DFT results

Compound & Symmetry & Case & experiment & Functional & Remark & Result \\
\hline
Ta2ZrC3 & P-3m1 & +2.4% uniaxial strain along [0001], other dimensions held & - & optB88-vdW & - & calculated electronic band gap 0.00 eV \\
ordered In0.75Ga0.25Te & I422 & - & - & GGA-PBEsol & - & volume per atom 29.5 Å³ per atom \\
ordered PbZr0.5Ti0.5O3 & P4/mmm & - & - & MACE-MPA-0 (machine-learned potential) & - & lowest optical-branch frequency at the BZ center (negative for an imaginary mode) -214.6 cm-1 \\
Al8CoY2 & P4/mmm & at 10 GPa & - & rSCAN & - & near-Fermi-level density of states (DOS, window half-width ≈ 0.4 eV) 0.277 states/eV per atom \\
zinc-blende ScN & F-43m & - & ScN (B1, Fm-3m): density 4.21 g/cm³ & GGA-PBEsol & - & mass per unit volume 3.452 g/cm^3; average nearest-neighbor distance 2.096 Å; cell parameter a 4.841 Å; Sc-site bond length averaged over the 4 nearest neighbours 2.096 Å \\
CuCoTa & Imma & - & - & PET-OMat-S (machine-learned potential) & - & bulk elastic modulus 189 GPa \\
MoTi3Si3Ge & Pmm2 & +2.4% biaxial strain in the (100) plane, other dimensions held & - & DFT-LDA & - & near-Fermi-level density of states (DOS, window half-width ≈ 0.2 eV) 0.648 states/eV per atom \\
Pd & - & - & C44 71.73 GPa (single crystal, 300 K), Poisson's ratio 0.394 (fcc), longitudinal speed of sound 4.68 km/s, transverse speed of sound 2.005 km/s (cubic, 0 K), Debye temperature 275 K (fcc, 298 K, calorimetric) & PW91 & - & elastic stiffness coefficient c44 62.47 GPa; VRH Poisson's ratio 0.386; polycrystalline longitudinal sound velocity 4.420 km/s; S-wave velocity of the polycrystalline material 1.904 km/s; Debye temperature from elastic constants 257.7 K \\
Ge7Si5 & P3m1 & - & - & SCAN & doubtful: the gap is so narrow that the bands may be inverted & effective mass of electrons 0.25 m_0 \\
ordered SnZr0.5Hf0.5O3 & R3m & - & - & GGA-PBEsol & - & mass per unit volume 6.987 g/cm^3; average nearest-neighbor distance 2.060 Å; cell parameter a 5.861 Å; lattice parameter c 14.46 Å; Hf-site bond length averaged over the 6 nearest neighbours 2.098 Å \\
Li3PS4 & I-42m & -1% uniaxial strain along [110] & - & HSE06@PBE & - & calculated smallest valence-to-conduction band gap at the same k-point 4.013 eV \\
ordered In0.5Ga0.5Se & P3m1 & - & - & HSE06@PBE & - & calculated electronic band gap 1.09 eV \\